Simulation summary

Ba2SrLa3Ca6 (I4mm), +3% biaxial strain in the (110) plane by DFT-HSE06 → calculated Eg 0.00 eV
NbAgCo4 (F-43m), at the lattice parameters of NbAgCu4 by DFT-r2SCAN → N(E) within ~0.2 eV of EF 1.011 states/eV per atom, degree of spin polarisation around EF -59.05 %, max. atomic spin moment ms 1.828 μ_B
BaAuO4 (P-1) by DFT-HSE06 → cell volume per atom 16.2 Å³ per atom
Ag2GeTe2S (Cmc21), at p = 2 GPa by DFT-r2SCAN → calculated Eg 0.30 eV
BiSbS3 (P21/m) by DFT-HSE06 → calculated lowest direct bandgap 1.605 eV
Na2InBiI6 (R3) by DFT-HSE06 (remark: without LO-TO splitting) → highest-frequency Γ mode without LO–TO splitting 131 cm-1
MgAu5 (P-62m) by vdW-DF3-opt1 → calculated Eg 0.00 eV
ordered BeGeP1.5Sb0.5 (C2) by DFT-PBEsol → compression modulus 79 GPa
Ga2AlB2P5 (R3m) by r²SCAN0+SOC → cell volume per atom 16.6 Å³ per atom
Sc6GaN7 (R-3) by DFT-PBEsol → effective mass of electrons 0.27 m₀
SrMg2Sb2 (P-3m1) by DFT (LDA) → cell volume per atom 28.8 Å³ per atom [observed: volume = 29.96 Å³/atom (diffraction)]
BaV2PdO8 (P-3) by AM05 → mean high-frequency relative permittivity 5.684, long-wavelength refractive index n∞ averaged over polarisation directions 2.384, birefringence (ne − no) -0.318
silver indium telluride (I-42m), -1% biaxial strain parallel to (110) by DFT-r2SCAN → total energy per atom referenced to zero strain 1.084 meV atom⁻¹, mean in-plane stress σ∥ (positive = tensile) -0.506 GPa
Ca3MgCu2 (P4/mmm) by PET-OMat-S (machine-learned potential) → compression modulus 31 GPa
La3BiAs2 (Immm) by rev-vdW-DF2 (remark: without LO-TO splitting) → highest-frequency Γ mode without LO–TO splitting 159 cm-1
Sc2CF2 (R-3m) by vdW-DF2 → isotropic shear modulus μ (Hill approximation) 35.22 GPa, VRH Young's modulus 88.55 GPa, C11 224.3 GPa, C12 55.34 GPa, C13 16.18 GPa
InAlO3 (R3m), +1.5% uniaxial deformation along [11-20] by DFT-PBEsol (remark: without LO-TO splitting) → highest-frequency Γ mode without LO–TO splitting 647 cm-1
Ti3Cu2Pd (P4/mmm) by DFT-PBEsol → ρ0λ along c 8.347 10⁻¹⁶ Ω m²
LiTaIrAl (F-43m), at p = 8 GPa by DFT-r2SCAN → static relative permittivity 29.4
tungsten, +2.25% uniaxial deformation along [110] by DFT-PBEsol → electron-phonon coupling constant λ 0.303, electron mean free path (EMFP) at 300 K 16.71 nm [observed: unstrained W (bcc, Im-3m): electron–phonon coupling constant = 0.25]
ScSO (Cmce) by DFT-r2SCAN → density ρ 3.660 g/cc, avg. NN distance rNN 2.075 angstrom, unit-cell parameter a 11.64 angstrom, unit cell dimension b 5.399 angstrom, cell parameter along the c axis 5.372 angstrom, mean distance d_avg of the 4 nearest atoms from the Sc site 2.131 angstrom
AlPbO3 (P-31m), -0.5% uniaxial deformation along [11-20] by DFT-r2SCAN → cell volume per atom 14.9 Å³ per atom
ordered Cd0.5Mg0.5S0.5Se0.5 (R3m), +1.5% biaxial strain parallel to (0001) by DFT-PBEsol (remark: without LO-TO splitting) → highest-frequency Γ mode without LO–TO splitting 352 cm-1
InGaTe2 (Cm) by DFT-PBEsol → ω_max(Γ) of the simulation cell 224.2 cm-1